At the r2SCAN meta-GGA level, the (211) surface plane of ordered Ba0.75Sr0.25TiO3 [I4mm] (remark: may be polar) shows a surface energy of 2.02 J/m². According to r2SCAN meta-GGA, the (0001) surface plane of Au2Ta2C [P-3m1] has a work function of 4.34 eV. At the r2SCAN meta-GGA level, ScTh2La [P4/mmm] shows a shear modulus of 26 GPa and a Young's modulus of 67 GPa. According to r2SCAN meta-GGA, MoVCuTeO8 [P-1] has a volume of 14.6 Å³ per atom. At the r2SCAN+rVV10 level, AlMg2LiTe4 [Pmn2_1] shows a bulk modulus of 34 GPa. According to HSE06 hybrid DFT, Pb4Zr3TiO12 [I4mm] has a calculated band gap of 3.28 eV. At the optB86b-vdW level, BiGeTe3 [R-3] shows a density of 6.59 g/cm³ and an energy above competing phases of 9 meV/atom. At the HSE06 hybrid DFT level, Ga2SiSe [I-42d] shows a formation energy of -0.31 eV per atom. At the r2SCAN+U level, ZnFe2As2O8H2 [C2/m] shows a density of 3.99 g/cm³ and an energy above competing phases of 106 meV/atom. At the DFT (PBEsol) level, ThGe [Fm-3m] shows a shear modulus of 45 GPa and a Young's modulus of 116 GPa. According to r2SCAN meta-GGA, the (201) surface plane of Be3CdSe4 [P2_1] has a surface energy of 0.43 J/m². According to r2SCAN meta-GGA, the (201) surface plane of ordered Ta0.5Nb0.5 [P4_2/mmc] has a work function of 3.97 eV. At the r2SCAN meta-GGA level, the (30-32) surface plane of Mg3Se2S [P6_3/mmc] shows an ionization energy of 4.99 eV. At the r2SCAN meta-GGA level, WTi4Sc3N8 [C2/m] shows a shear modulus of 185 GPa and a Young's modulus of 454 GPa. According to r2SCAN+rVV10, InRbTeSe [Fmmm] has a density of 5.10 g/cm³ and a cohesive energy of 3.16 eV/atom. According to r2SCAN meta-GGA, Sn6Co3NiTe6 [R-3] has a volume of 24.3 Å³ per atom. At the DFT (PBEsol) level, the (100) surface plane of Nb2CoO3 [P4/mmm] shows a surface energy of 1.31 J/m². At the r2SCAN meta-GGA level, the (211) surface plane of W2Si [I4/mcm] (remark: on (211), next to W) shows a barrier to splitting adsorbed H2O in r2SCAN of 0.51 eV, a transition-state energy for splitting H2O in r2SCAN of -0.54 eV and an energy of H2O's fragments side by side in r2SCAN of -2.41 eV. At the r2SCAN meta-GGA level, interstitial He in CaTi2Ta4N10 [Amm2] shows a change of the cell's net moment with one He atom added of 0.00 μB. At the r2SCAN meta-GGA level, SnCd30Se21S11 [Cm] shows a magnetic moment of 0.00 μB per atom. According to HSE06 hybrid DFT, GeO2 [C2/c] has a volume of 13.4 Å³ per atom. In experiments on GeO2 (P42/mnm), the volume is 9.21 Å³/atom (diffraction). At the r2SCAN+U+rVV10 level, Mn3O8Te2 [C2] (remark: the magnetic order is undecided) shows a magnetic moment of 0.23 μB per atom. At the RPBE level, the (110) surface plane of SnNi4Sb12 [Im-3] shows an adsorption energy of OH by RPBE of 0.31 eV, an adsorption energy of OOH by RPBE of 3.73 eV and an adsorption energy of OH less that of OOH by RPBE of -3.43 eV. At the r2SCAN+rVV10 level, Th3C4Sb [I-42m] shows a formation energy of -0.41 eV per atom.